Relaxed structures from a DFT study of interstitial Ti in Bi2Te3 (R-3m)

They can include metastable forms and reference structures, such as a clean host or a free molecule. Learned potentials proposed many of the starting structures, and made any amorphous part.

A periodic cell (Bi38Te57Ti, charge +2, atomic moments summing to 1.6 μB), relaxed in r2SCAN+rVV10:
96
Lattice="-4.3949 10.1496 -10.4599 -15.3822 3.8061 0 -4.3949 12.687 10.4599" pbc="T T T"
Bi -6.573 8.885 -8.361
Bi -17.59 12.681 -8.417
Bi -13.19 12.657 -8.409
Bi -8.785 12.713 -8.359
Te -4.377 7.598 -6.672
Te -15.39 11.417 -6.692
Te -10.988 11.432 -6.667
Te -6.573 11.439 -6.675
Te -17.572 15.233 -6.715
Te -13.197 15.206 -6.697
Te -8.813 15.266 -6.693
Te -11.005 6.323 -3.784
Te -6.588 6.331 -3.791
Te -17.571 10.15 -3.768
Te -4.393 10.146 -3.798
Te -13.202 10.162 -3.792
Te -8.793 10.151 -3.799
Te -15.417 13.992 -3.778
Te -10.991 13.994 -3.781
Te -6.59 13.972 -3.799
Te -17.574 17.774 -3.794
Te -8.763 17.757 -3.761
Te -13.176 17.837 -3.678
Bi -8.793 5.048 -2.103
Bi -11.006 8.877 -2.1
Bi -6.6 8.872 -2.091
Bi -17.613 12.688 -2.064
Bi -13.215 12.724 -2.104
Bi -8.797 12.695 -2.095
Bi -19.786 16.5 -2.105
Bi -13.191 5.069 -2.03
Bi -4.388 5.104 -2.049
Bi -15.37 8.887 -2.044
Bi -15.448 16.513 -2.037
Bi -10.897 16.489 -2.001
Bi -6.577 16.483 -2.043
Bi -17.593 20.259 -2.014
Bi -8.73 20.254 -1.999
Bi -13.148 20.296 -1.731
Te -8.793 7.568 -0.07
Te -11.031 11.444 -0.073
Te -6.565 11.443 -0.064
Te -10.979 3.804 0.009
Te -6.593 3.805 0.001
Te -2.204 3.805 -0.01
Te -13.172 7.62 -0.005
Te -4.412 7.628 -0.005
Te -15.379 11.428 -0.004
Te -17.594 15.238 -0.004
Te -13.19 15.233 0.003
Te -8.786 15.213 -0.005
Te -19.766 19.016 0.005
Te -21.974 22.829 -0.001
Te -17.562 22.821 0.004
Te -8.801 22.829 0.003
Te -15.411 19.007 0.065
Te -10.944 19.003 0.07
Te -13.18 22.879 0.067
Bi -8.827 10.151 1.732
Bi -15.375 6.348 2.028
Bi -10.975 6.277 2
Bi -6.647 6.294 2.017
Bi -17.605 10.177 2.035
Bi -13.244 10.196 1.998
Bi -4.383 10.189 2.014
Bi -6.528 13.935 2.04
Bi -15.398 13.967 2.042
Bi -11.076 13.958 1.999
Bi -8.758 17.724 2.1
Bi -17.573 17.756 2.104
Bi -13.178 17.754 2.093
Bi -19.746 21.567 2.063
Bi -15.376 21.578 2.092
Te -15.389 8.9 3.739
Te -10.924 8.923 3.675
Te -6.672 8.92 3.682
Te -8.801 12.604 3.679
Te -17.605 12.7 3.753
Te -13.211 12.692 3.761
Te -19.781 16.48 3.796
Te -15.384 16.477 3.797
Te -10.982 16.455 3.777
Te -6.56 16.459 3.779
Te -17.584 20.303 3.798
Te -13.183 20.298 3.797
Ti -8.792 10.142 5.235
Te -15.357 11.404 6.704
Te -17.572 15.204 6.719
Te -13.158 15.182 6.689
Te -8.777 15.242 6.696
Te -19.783 19.023 6.712
Te -10.909 11.376 6.779
Te -6.656 11.372 6.782
Bi -15.353 13.929 8.421
Bi -10.933 14.006 8.443
Bi -6.603 14.021 8.456

A periodic cell (Bi38Te57Ti, charge +1, atomic moments summing to 2.2 μB), relaxed in r2SCAN+rVV10:
96
Lattice="-4.3949 10.1496 -10.4599 -15.3822 3.8061 0 -4.3949 12.687 10.4599" pbc="T T T"
Bi -17.593 12.687 -8.423
Bi -13.191 12.661 -8.417
Bi -8.789 12.693 -8.387
Te -4.387 7.608 -6.687
Te -15.392 11.419 -6.699
Te -10.99 11.424 -6.682
Te -6.583 11.429 -6.686
Te -17.577 15.229 -6.709
Te -13.192 15.205 -6.696
Te -8.807 15.247 -6.695
Te -10.995 6.337 -3.772
Te -6.589 6.34 -3.776
Te -4.392 10.142 -3.777
Te -17.57 10.151 -3.76
Te -13.193 10.158 -3.773
Te -8.791 10.151 -3.775
Te -15.404 13.974 -3.771
Te -10.986 13.978 -3.768
Te -6.594 13.965 -3.78
Te -17.586 17.766 -3.788
Te -13.177 17.77 -3.759
Te -8.769 17.756 -3.763
Bi -8.791 5.071 -2.073
Bi -10.998 8.881 -2.07
Bi -6.596 8.877 -2.063
Bi -17.593 12.687 -2.053
Bi -13.192 12.709 -2.068
Bi -8.795 12.693 -2.067
Bi -19.792 16.49 -2.074
Bi -15.432 16.511 -2.055
Bi -13.189 5.078 -2.031
Bi -4.389 5.103 -2.042
Bi -15.369 8.885 -2.037
Bi -10.918 16.495 -2.009
Bi -6.582 16.488 -2.039
Bi -17.594 20.266 -2.018
Bi -8.753 20.266 -2.019
Bi -13.17 20.301 -1.912
Te -10.981 3.812 0.01
Te -6.593 3.807 0.001
Te -2.204 3.8 -0.009
Te -13.177 7.619 0.004
Te -8.793 7.595 -0.03
Te -4.406 7.627 0.003
Te -15.376 11.424 0.004
Te -11.008 11.431 -0.031
Te -6.59 11.432 -0.029
Te -17.59 15.24 -0.004
Te -13.186 15.232 0.001
Te -8.791 15.221 -0.002
Te -19.769 19.019 0.002
Te -15.389 19.021 0.027
Te -10.967 19.02 0.03
Te -21.979 22.835 -0.006
Te -17.564 22.826 -0.006
Te -13.181 22.857 0.028
Bi -8.806 10.15 1.914
Bi -15.378 6.344 2.033
Bi -10.972 6.299 2.02
Bi -6.632 6.306 2.027
Bi -17.6 10.162 2.039
Bi -13.222 10.187 2.019
Bi -4.383 10.188 2.015
Bi -15.394 13.966 2.037
Bi -11.058 13.958 2.007
Bi -6.545 13.942 2.051
Bi -8.781 17.745 2.068
Bi -17.567 17.77 2.072
Bi -13.181 17.76 2.067
Bi -19.762 21.571 2.052
Bi -15.38 21.574 2.064
Bi -10.978 21.572 2.071
Te -15.391 8.892 3.747
Te -17.596 12.698 3.747
Te -10.988 8.886 3.757
Te -6.599 8.887 3.758
Te -13.207 12.697 3.762
Te -8.798 12.68 3.758
Te -19.772 16.495 3.784
Te -15.383 16.488 3.777
Te -10.988 16.475 3.765
Te -6.569 16.479 3.769
Te -17.584 20.309 3.778
Te -13.185 20.301 3.778
Ti -8.791 10.145 5.228
Te -15.368 11.412 6.71
Te -10.98 11.412 6.7
Te -6.596 11.412 6.702
Te -17.572 15.218 6.715
Te -13.168 15.203 6.694
Te -8.784 15.248 6.693
Te -19.779 19.03 6.71
Bi -15.362 13.947 8.42
Bi -10.948 13.997 8.431
Bi -6.609 14.003 8.436
Te -4.405 12.685 10.456

A periodic cell (Bi38Te57Ti, charge +3, atomic moments summing to 0.9 μB), relaxed in r2SCAN+rVV10:
96
Lattice="-4.3949 10.1496 -10.4599 -15.3822 3.8061 0 -4.3949 12.687 10.4599" pbc="T T T"
Bi -13.184 12.637 -8.409
Bi -17.588 12.67 -8.422
Bi -6.564 8.881 -8.347
Bi -8.783 12.708 -8.338
Te -4.368 7.586 -6.669
Te -15.388 11.408 -6.696
Te -10.985 11.423 -6.655
Te -6.561 11.436 -6.67
Te -17.56 15.223 -6.72
Te -13.194 15.185 -6.697
Te -8.81 15.267 -6.686
Te -11.006 6.307 -3.789
Te -6.58 6.321 -3.802
Te -17.56 10.144 -3.761
Te -8.784 10.137 -3.808
Te -4.38 10.13 -3.807
Te -13.198 10.157 -3.791
Te -15.407 13.989 -3.772
Te -10.981 13.988 -3.779
Te -6.582 13.958 -3.81
Te -8.749 17.745 -3.759
Te -17.569 17.762 -3.801
Te -13.165 17.867 -3.682
Bi -8.783 5.04 -2.12
Bi -11.001 8.863 -2.114
Bi -6.595 8.856 -2.104
Bi -17.615 12.68 -2.065
Bi -13.208 12.721 -2.112
Bi -8.791 12.679 -2.104
Bi -19.786 16.483 -2.12
Bi -13.19 5.062 -2.023
Bi -4.382 5.105 -2.05
Bi -15.359 8.88 -2.037
Bi -15.462 16.514 -2.036
Bi -10.861 16.475 -1.986
Bi -6.564 16.46 -2.047
Bi -17.579 20.247 -2.018
Bi -8.7 20.233 -1.99
Bi -13.145 20.29 -1.686
Te -8.782 7.554 -0.079
Te -11.019 11.432 -0.072
Te -6.552 11.434 -0.072
Te -10.971 3.803 0.019
Te -6.587 3.799 0.002
Te -2.201 3.791 -0.016
Te -13.16 7.613 -0.002
Te -4.4 7.624 -0.001
Te -15.366 11.415 0.011
Te -17.585 15.236 -0.004
Te -13.181 15.225 0.014
Te -8.78 15.205 -0.016
Te -19.761 19.001 0.006
Te -21.973 22.822 -0.015
Te -17.559 22.805 0
Te -8.799 22.817 0.002
Te -15.412 18.996 0.075
Te -10.942 18.998 0.069
Te -13.18 22.878 0.081
Bi -8.819 10.141 1.692
Bi -10.964 6.242 1.984
Bi -15.363 6.337 2.022
Bi -6.652 6.276 2.02
Bi -17.606 10.183 2.047
Bi -13.257 10.196 1.994
Bi -4.384 10.183 2.018
Bi -6.501 13.916 2.038
Bi -15.397 13.968 2.044
Bi -11.098 13.954 1.985
Bi -8.751 17.711 2.11
Bi -17.56 17.752 2.122
Bi -13.171 17.751 2.103
Bi -19.727 21.557 2.069
Bi -15.366 21.574 2.106
Te -15.382 8.889 3.736
Te -10.876 8.94 3.693
Te -6.681 8.916 3.696
Te -8.798 12.558 3.686
Te -17.605 12.697 3.757
Te -13.212 12.688 3.758
Te -10.978 16.443 3.776
Te -6.555 16.443 3.772
Te -19.776 16.474 3.804
Te -15.379 16.47 3.807
Te -17.581 20.299 3.809
Te -13.175 20.293 3.807
Ti -8.784 10.139 5.241
Te -15.342 11.39 6.701
Te -17.567 15.197 6.724
Te -13.147 15.17 6.686
Te -8.766 15.244 6.7
Te -19.785 19.015 6.721
Te -6.691 11.341 6.772
Te -10.888 11.369 6.766
Bi -15.339 13.906 8.41
Bi -10.916 14.01 8.444
Bi -6.601 14.039 8.478

A periodic cell (Bi38Te57Ti, charge +4), relaxed in r2SCAN+rVV10 with forces of up to 0.14 eV/Å left:
96
Lattice="-4.3949 10.1496 -10.4599 -15.3822 3.8061 0 -4.3949 12.687 10.4599" pbc="T T T"
Bi -8.84 12.691 -8.863
Bi -17.656 12.715 -8.456
Bi -13.325 12.751 -8.5
Te -15.42 11.432 -6.777
Te -10.85 11.508 -6.763
Te -6.764 11.499 -6.819
Te -8.813 15.038 -6.812
Te -17.618 15.238 -6.758
Te -4.444 7.667 -6.735
Te -13.244 15.235 -6.737
Ti -8.874 12.672 -5.282
Te -6.613 6.409 -3.76
Te -17.594 10.191 -3.786
Te -13.198 10.171 -3.779
Te -11.053 6.392 -3.748
Te -4.367 10.164 -3.743
Te -8.789 10.352 -3.661
Te -10.843 13.903 -3.655
Te -6.746 13.887 -3.718
Te -15.368 13.96 -3.727
Te -13.163 17.726 -3.74
Te -17.572 17.777 -3.711
Te -8.801 17.822 -3.74
Bi -13.252 5.085 -2.064
Bi -8.831 5.129 -2.123
Bi -4.419 5.094 -2.113
Bi -15.411 8.895 -2.134
Bi -13.189 20.291 -2.139
Bi -11.076 8.914 -2.044
Bi -6.452 8.896 -1.979
Bi -13.202 12.648 -2.013
Bi -17.572 12.688 -2.036
Bi -19.701 16.473 -2.014
Bi -15.348 16.465 -2.041
Bi -10.908 16.593 -1.99
Bi -6.607 16.59 -2.016
Bi -17.589 20.316 -2.008
Bi -8.78 20.364 -2.042
Bi -8.712 12.727 -1.652
Te -6.663 3.848 -0.096
Te -2.183 3.854 -0.061
Te -13.207 22.788 -0.096
Te -0.036 0.04 -0.007
Te -10.981 3.814 0.015
Te -13.215 7.645 -0.016
Te -8.794 7.629 0.008
Te -4.418 7.615 -0.033
Te -15.375 11.398 -0.004
Te -11.02 11.397 0.033
Te -17.618 15.242 -0.037
Te -13.176 15.203 -0.017
Te -19.81 19.035 -0.016
Te -10.999 19.039 -0.01
Te -15.376 19.057 0.028
Te -21.999 22.823 -0.041
Te -17.567 22.857 0.001
Te -6.542 11.403 0.078
Te -8.784 15.291 0.078
Bi -6.754 6.349 1.968
Bi -15.36 6.407 1.991
Bi -11.023 6.378 2.023
Bi -17.487 10.149 2.023
Bi -15.356 13.98 2.03
Bi -13.205 17.702 2.038
Bi -17.631 17.752 2.011
Bi -15.401 21.439 1.959
Bi -11.097 21.512 1.997
Bi -19.797 21.573 1.991
Bi -4.371 10.106 2.101
Bi -13.16 10.17 2.089
Bi -8.789 10.154 2.082
Bi -10.987 13.966 2.079
Bi -6.581 13.966 2.104
Bi -8.808 17.795 2.112
Te -6.6 8.838 3.736
Te -15.376 8.886 3.746
Te -17.535 12.657 3.733
Te -15.41 16.491 3.722
Te -17.591 20.293 3.694
Te -13.203 20.252 3.718
Te -10.993 8.87 3.767
Te -13.205 12.705 3.757
Te -8.789 12.689 3.769
Te -19.759 16.469 3.76
Te -10.992 16.488 3.767
Te -6.573 16.52 3.753
Te -15.395 11.435 6.744
Te -11.032 11.415 6.688
Te -6.598 11.433 6.676
Te -17.573 15.245 6.726
Te -8.817 15.238 6.671
Te -13.226 15.257 6.685
Te -19.786 19.034 6.67
Bi -11.022 13.965 8.344
Bi -15.363 13.971 8.432
Bi -6.619 13.958 8.354

A periodic cell (Bi20Te30Ti, charge +4), relaxed in r2SCAN+rVV10 with forces of up to 0.17 eV/Å left:
51
Lattice="-10.9873 3.8061 0 -2.1975 6.3435 -10.4599 -2.1975 -8.8809 -10.4599" pbc="T T T"
Bi -13.253 -0.026 -18.899
Bi -8.863 -0.044 -18.868
Te -11.042 -1.296 -17.163
Te -6.619 -1.263 -17.126
Te -13.222 2.5 -17.137
Te -8.854 2.466 -17.039
Te -13.18 -2.535 -14.356
Te -8.84 -2.452 -14.355
Te -10.894 1.353 -14.337
Te -6.559 1.405 -14.335
Te -13.065 5.202 -14.334
Te -4.381 -2.5 -14.124
Bi -6.92 -3.944 -12.624
Bi -11.032 -3.806 -12.56
Bi -12.872 -0.145 -12.613
Bi -8.745 0.072 -12.595
Bi -4.33 0.431 -12.592
Bi -10.92 3.875 -12.555
Bi -6.59 3.898 -12.525
Bi -13.142 7.726 -12.55
Ti -4.404 -2.467 -11.451
Te -2.222 -8.825 -10.497
Te -8.846 -5.062 -10.475
Te -4.398 -4.981 -10.481
Te -10.925 -1.249 -10.478
Te -6.552 -1.231 -10.462
Te -8.773 2.532 -10.482
Te -13.174 2.551 -10.477
Te -4.374 2.586 -10.491
Te -10.999 6.355 -10.489
Te -6.59 6.391 -10.476
Bi -8.813 5.072 -8.451
Bi -2.157 -6.33 -8.398
Bi -10.925 1.241 -8.377
Bi -6.556 1.36 -8.364
Bi -4.422 5.165 -8.378
Bi -8.784 -2.575 -8.307
Bi -2.178 1.326 -8.347
Bi -4.378 -2.53 -8.076
Te -10.996 3.791 -6.672
Te -6.625 3.824 -6.659
Te -2.148 -3.856 -6.577
Te -8.767 -0.009 -6.641
Te -4.386 0.056 -6.575
Te -2.231 3.828 -6.631
Te -8.764 2.608 -3.852
Te -4.417 2.559 -3.885
Te -6.56 -1.202 -3.829
Te -2.171 -1.186 -3.84
Bi -6.637 1.273 -2.079
Bi -2.22 1.271 -2.119

A periodic cell (Bi38Te57Ti, charge +2, atomic moments summing to 1.6 μB), relaxed in r2SCAN+rVV10:
96
Lattice="-4.3949 10.1496 -10.4599 -15.3822 3.8061 0 -4.3949 12.687 10.4599" pbc="T T T"
Bi -17.645 12.629 -8.463
Bi -8.853 12.722 -8.467
Bi -13.218 12.698 -8.448
Te -10.993 11.424 -6.76
Te -6.506 11.461 -6.823
Te -13.205 15.22 -6.751
Te -17.69 15.263 -6.826
Te -4.4 7.576 -6.738
Te -15.402 11.453 -6.731
Te -8.815 15.222 -6.734
Ti -19.78 16.489 -5.236
Te -10.976 6.347 -3.77
Te -13.181 10.176 -3.763
Te -8.78 10.168 -3.767
Te -6.633 6.389 -3.749
Te -17.582 10.196 -3.744
Te -6.484 13.914 -3.65
Te -15.349 13.951 -3.729
Te -10.968 13.959 -3.716
Te -8.764 17.722 -3.739
Te -13.175 17.754 -3.704
Te -4.377 10.262 -3.635
Te -17.665 17.713 -3.649
Bi -13.177 5.076 -2.081
Bi -4.416 5.118 -2.095
Bi -15.377 8.895 -2.079
Bi -10.979 8.891 -2.095
Bi -8.783 20.275 -2.098
Bi -8.808 5.08 -2.049
Bi -6.646 8.903 -2.03
Bi -17.474 12.692 -1.987
Bi -13.158 12.68 -2.025
Bi -8.794 12.653 -2.01
Bi -15.317 16.454 -2.001
Bi -10.949 16.48 -2.02
Bi -6.522 16.546 -2.006
Bi -13.175 20.301 -2.011
Bi -17.578 20.368 -2.001
Bi -19.725 16.503 -1.701
Te -2.253 3.834 -0.085
Te -13.149 7.639 -0.068
Te -11.005 3.824 -0.004
Te -6.583 3.809 -0.004
Te -8.805 7.627 -0.006
Te -4.395 7.619 -0.003
Te -15.378 11.403 -0.004
Te -10.965 11.399 0
Te -13.192 15.218 -0.007
Te -8.767 15.202 -0.002
Te -15.397 19.022 -0.005
Te -10.974 19.032 0.014
Te -21.972 22.834 -0.006
Te -17.589 22.832 -0.024
Te -13.168 22.845 -0.004
Te -6.624 11.388 0.056
Te -17.527 15.193 0.076
Te -19.766 19.083 0.072
Bi -15.433 6.332 1.689
Bi -6.615 6.345 2.022
Bi -10.981 6.375 1.999
Bi -17.679 10.139 1.983
Bi -13.123 10.124 2.023
Bi -10.966 13.948 2.043
Bi -13.211 17.746 2.021
Bi -8.802 17.717 2.029
Bi -10.985 21.495 1.99
Bi -15.388 21.566 2.003
Bi -8.791 10.133 2.086
Bi -4.397 10.132 2.072
Bi -15.361 13.908 2.084
Bi -6.594 13.951 2.07
Bi -17.566 17.757 2.085
Bi -19.78 21.589 2.087
Te -15.392 8.763 3.627
Te -17.574 12.638 3.739
Te -13.146 12.639 3.74
Te -10.994 16.481 3.725
Te -17.553 20.31 3.746
Te -13.18 20.293 3.702
Te -6.591 8.85 3.759
Te -10.99 8.855 3.761
Te -8.795 12.679 3.759
Te -19.77 16.479 3.757
Te -15.358 16.464 3.753
Te -6.588 16.485 3.752
Te -10.986 11.416 6.747
Te -6.615 11.405 6.705
Te -15.375 11.454 6.73
Te -17.58 15.227 6.699
Te -13.172 15.236 6.725
Te -8.807 15.248 6.7
Te -19.782 19.04 6.697
Bi -15.364 13.999 8.422
Bi -10.958 13.966 8.428
Bi -6.602 13.956 8.37
Te -4.399 12.631 10.377

A periodic cell (Bi20Te30Ti, charge +1, atomic moments summing to 2.3 μB), relaxed in r2SCAN+rVV10:
51
Lattice="-10.9873 3.8061 0 -2.1975 6.3435 -10.4599 -2.1975 -8.8809 -10.4599" pbc="T T T"
Bi -13.155 0.043 -18.88
Bi -8.826 -0.01 -18.932
Te -11.01 -1.291 -17.142
Te -6.614 -1.215 -17.133
Te -13.176 2.506 -17.113
Ti -6.617 -3.773 -15.834
Te -13.151 -2.488 -14.305
Te -4.4 -2.513 -14.332
Te -10.954 1.325 -14.281
Te -6.571 1.363 -14.308
Te -13.173 5.12 -14.311
Te -8.701 -2.523 -14.222
Bi -13.149 -0.02 -12.554
Bi -6.599 3.875 -12.579
Bi -13.219 7.64 -12.606
Bi -11.016 -3.818 -12.539
Bi -8.755 0.12 -12.526
Bi -4.415 0.081 -12.541
Bi -10.992 3.853 -12.543
Bi -6.552 -3.738 -12.377
Te -8.805 -5.043 -10.457
Te -2.209 -1.252 -10.503
Te -10.983 -1.246 -10.51
Te -4.414 2.534 -10.538
Te -8.772 2.562 -10.504
Te -10.993 6.366 -10.491
Te -6.618 6.399 -10.514
Te -4.349 -5.081 -10.445
Te -6.577 -1.207 -10.438
Bi -2.238 1.181 -8.493
Bi -10.975 1.269 -8.457
Bi -8.833 5.129 -8.459
Bi -4.408 5.063 -8.517
Bi -2.128 -6.313 -8.418
Bi -4.391 -2.55 -8.403
Bi -8.76 -2.52 -8.38
Bi -6.577 1.255 -8.437
Te -6.606 -3.84 -6.676
Te -2.187 -3.828 -6.675
Te -8.802 0.004 -6.679
Te -4.415 -0.027 -6.678
Te -11.024 3.788 -6.723
Te -2.224 3.777 -6.746
Te -6.651 3.792 -6.642
Te -6.592 -1.178 -3.854
Te -2.184 -1.18 -3.853
Te -8.806 2.608 -3.86
Te -4.37 2.649 -3.765
Bi -6.655 1.299 -2.088
Bi -2.145 1.316 -2.044
Te -10.973 3.824 -0.059

A periodic cell (Bi20Te30Ti, charge +4), relaxed in HSE06:
51
Lattice="-10.9873 3.8061 0 -2.1975 6.3435 -10.4599 -2.1975 -8.8809 -10.4599" pbc="T T T"
Bi -13.176 -0.03 -18.876
Bi -8.774 -0.07 -18.812
Te -13.223 2.499 -17.185
Te -6.624 -1.351 -17.107
Te -11.008 -1.304 -17.103
Te -13.195 -2.524 -14.296
Te -8.829 -2.493 -14.289
Te -4.399 -2.463 -14.298
Te -11.026 1.269 -14.319
Te -13.13 5.081 -14.264
Te -6.602 1.448 -14.184
Te -8.626 5.023 -14.225
Bi -6.618 -3.746 -12.598
Bi -13.271 -0.006 -12.626
Bi -11.004 3.701 -12.586
Bi -11.027 -3.789 -12.518
Bi -8.944 -0.04 -12.549
Bi -4.329 0.002 -12.498
Bi -13.078 7.481 -12.471
Bi -6.551 3.821 -12.169
Te -4.434 -5.152 -10.545
Te -8.782 -5.092 -10.507
Te -11.012 -1.26 -10.459
Te -6.639 -1.25 -10.542
Te -13.175 2.548 -10.55
Te -10.984 6.311 -10.477
Te -8.821 2.499 -10.388
Te -4.374 2.485 -10.395
Te -2.237 6.344 -10.434
Te -6.577 6.401 -10.391
Bi -4.461 -2.617 -8.759
Bi -2.278 -6.547 -8.497
Bi -8.905 -2.435 -8.445
Bi -6.689 1.245 -8.438
Bi -2.059 1.287 -8.381
Bi -11.018 1.333 -8.337
Bi -4.396 5.003 -8.343
Bi -8.722 5.058 -8.307
Te -6.546 -3.757 -6.697
Te -2.399 -3.78 -6.722
Te -4.405 -0.185 -6.746
Te -8.87 -0.029 -6.664
Te -2.187 3.744 -6.65
Te -6.611 3.708 -6.639
Te -10.969 3.779 -6.617
Ti -4.409 -2.497 -5.214
Te -2.248 -1.344 -3.792
Te -4.392 2.597 -3.831
Te -8.778 2.554 -3.743
Bi -2.244 1.309 -2.136
Bi -6.534 1.464 -1.973

A periodic cell (Bi20Te30Ti, charge +3, net moment 1 μB), relaxed in HSE06:
51
Lattice="-10.9873 3.8061 0 -2.1975 6.3435 -10.4599 -2.1975 -8.8809 -10.4599" pbc="T T T"
Bi -13.176 -0.037 -18.88
Bi -8.775 -0.051 -18.818
Te -13.231 2.496 -17.186
Te -11.006 -1.301 -17.105
Te -6.621 -1.348 -17.117
Te -13.192 -2.528 -14.29
Te -8.822 -2.491 -14.285
Te -4.396 -2.463 -14.281
Te -11.024 1.283 -14.32
Te -13.143 5.08 -14.266
Te -6.605 1.408 -14.151
Te -8.668 5.051 -14.174
Bi -6.616 -3.758 -12.591
Bi -13.258 -0.01 -12.616
Bi -11.002 3.724 -12.591
Bi -11.022 -3.789 -12.514
Bi -8.931 -0.03 -12.546
Bi -4.333 0.008 -12.474
Bi -13.099 7.501 -12.493
Bi -6.575 3.835 -12.211
Te -4.43 -5.148 -10.552
Te -8.783 -5.087 -10.491
Te -11.015 -1.265 -10.462
Te -6.647 -1.244 -10.542
Te -13.171 2.542 -10.538
Te -10.984 6.32 -10.474
Te -8.828 2.51 -10.399
Te -4.365 2.49 -10.392
Te -2.23 6.334 -10.444
Te -6.581 6.394 -10.38
Bi -4.44 -2.6 -8.724
Bi -2.273 -6.517 -8.499
Bi -6.679 1.24 -8.459
Bi -8.897 -2.45 -8.434
Bi -2.08 1.277 -8.389
Bi -11.004 1.326 -8.341
Bi -4.395 5.005 -8.345
Bi -8.741 5.061 -8.317
Te -2.345 -3.804 -6.755
Te -4.406 -0.155 -6.784
Te -6.585 -3.766 -6.71
Te -8.857 -0.026 -6.667
Te -6.615 3.713 -6.65
Te -2.189 3.738 -6.65
Te -10.977 3.768 -6.614
Ti -4.41 -2.536 -5.236
Te -2.228 -1.328 -3.767
Te -4.392 2.593 -3.82
Te -8.768 2.555 -3.744
Bi -2.239 1.289 -2.125
Bi -6.54 1.422 -1.974

A periodic cell (Bi20Te30Ti, charge +2, net moment 2 μB), relaxed in HSE06:
51
Lattice="-10.9873 3.8061 0 -2.1975 6.3435 -10.4599 -2.1975 -8.8809 -10.4599" pbc="T T T"
Bi -13.164 -0.026 -18.882
Bi -8.77 -0.036 -18.838
Te -13.219 2.505 -17.177
Te -10.993 -1.295 -17.114
Te -6.611 -1.324 -17.113
Te -13.173 -2.51 -14.273
Te -8.806 -2.48 -14.272
Te -4.384 -2.461 -14.27
Te -11.002 1.31 -14.3
Te -13.133 5.102 -14.258
Te -8.696 5.082 -14.153
Te -6.587 1.368 -14.128
Bi -6.605 -3.757 -12.577
Bi -13.225 0.01 -12.59
Bi -10.988 3.759 -12.56
Bi -11.003 -3.779 -12.503
Bi -8.896 -0.008 -12.532
Bi -4.331 0.022 -12.484
Bi -13.103 7.543 -12.498
Bi -6.554 3.84 -12.254
Te -8.773 -5.072 -10.478
Te -4.413 -5.125 -10.538
Te -11.008 -1.258 -10.461
Te -6.632 -1.234 -10.531
Te -13.155 2.544 -10.514
Te -10.96 6.335 -10.465
Te -8.813 2.532 -10.412
Te -4.349 2.505 -10.395
Te -2.209 6.342 -10.449
Te -6.568 6.395 -10.389
Bi -4.426 -2.57 -8.673
Bi -2.252 -6.47 -8.47
Bi -8.866 -2.466 -8.428
Bi -6.649 1.249 -8.441
Bi -10.98 1.318 -8.366
Bi -2.084 1.276 -8.396
Bi -4.376 5.028 -8.349
Bi -8.744 5.066 -8.336
Te -2.285 -3.815 -6.774
Te -4.394 -0.097 -6.797
Te -6.6 -3.778 -6.723
Te -8.834 -0.025 -6.668
Te -6.597 3.733 -6.654
Te -2.175 3.749 -6.654
Te -10.967 3.766 -6.625
Ti -4.391 -2.537 -5.234
Te -4.369 2.595 -3.812
Te -2.183 -1.295 -3.743
Te -8.75 2.57 -3.749
Bi -2.21 1.306 -2.089
Bi -6.531 1.397 -1.998

A periodic cell (Bi20Te30Ti, charge +1, net moment 3 μB), relaxed in HSE06:
51
Lattice="-10.9873 3.8061 0 -2.1975 6.3435 -10.4599 -2.1975 -8.8809 -10.4599" pbc="T T T"
Bi -13.166 -0.027 -18.882
Bi -8.763 -0.035 -18.861
Te -13.217 2.499 -17.174
Te -10.99 -1.288 -17.127
Te -6.608 -1.329 -17.129
Te -8.839 2.515 -17.07
Te -13.176 -2.518 -14.258
Te -8.795 -2.481 -14.261
Te -4.382 -2.473 -14.252
Te -11.004 1.318 -14.278
Te -6.572 1.293 -14.211
Te -13.15 5.105 -14.248
Te -8.739 5.099 -14.177
Bi -6.598 -3.766 -12.554
Bi -13.217 0.005 -12.57
Bi -11 -3.779 -12.503
Bi -8.855 0.003 -12.532
Bi -4.353 0.036 -12.483
Bi -11.017 3.772 -12.521
Bi -13.15 7.576 -12.514
Bi -6.566 3.85 -12.414
Te -8.778 -5.075 -10.466
Te -4.412 -5.102 -10.514
Te -10.984 -1.268 -10.457
Te -6.619 -1.238 -10.501
Te -13.174 2.531 -10.495
Te -10.984 6.345 -10.47
Te -2.203 6.344 -10.459
Te -8.795 2.546 -10.432
Te -4.362 2.509 -10.426
Te -6.569 6.372 -10.411
Bi -2.232 -6.441 -8.452
Bi -4.413 -2.579 -8.512
Bi -8.82 -2.5 -8.412
Bi -6.626 1.237 -8.444
Bi -10.953 1.305 -8.406
Bi -2.126 1.266 -8.395
Bi -4.383 5.036 -8.371
Bi -8.751 5.072 -8.356
Te -2.242 -3.83 -6.748
Te -8.819 -0.027 -6.681
Te -4.409 -0.019 -6.714
Te -6.6 3.746 -6.672
Te -2.186 3.749 -6.666
Te -10.965 3.758 -6.649
Ti -4.391 -2.536 -5.236
Te -2.142 -1.246 -3.857
Te -8.751 2.575 -3.752
Te -4.372 2.597 -3.795
Bi -2.218 1.303 -2.064
Bi -6.551 1.368 -2.015
